First-principles data

TiWN2 (space group R-3m), at 3 GPa by PBEsol => volume 10 Å³ per atom
Ta3AlC2 (space group P63/mmc), -3% uniaxial strain along [0001] by LDA => volume 13 Å³ per atom [measured: unstrained Ta3AlC2 (P63/mmc): volume 13.32 Å³/atom (293 K, diffraction)]
K2InBiI6 (space group Fm-3m) by PBEsol => volume 47 Å³ per atom
InScN2 (space group P3m1) by SevenNet-0 (machine-learned potential) => volume 15 Å³ per atom
willemite-II trisilicon tetranitride (space group I-43d) by r2SCAN+rVV10 => volume 10 Å³ per atom [measured: Si3N4 (P63/m): volume 10.42 Å³/atom (diffraction)]
zinc telluride (ZnTe) by PET-OMAD-S (machine-learned potential) => volume 28 Å³ per atom [measured: volume 28.08 Å³/atom (diffraction)]
SnSi3O8 (space group P3), +3% biaxial strain in the (0001) plane by PBEsol => volume 18 Å³ per atom
GeSi5 (space group Imm2), at 2 GPa by PET-MAD-S 1.6 (machine-learned potential) => volume 20 Å³ per atom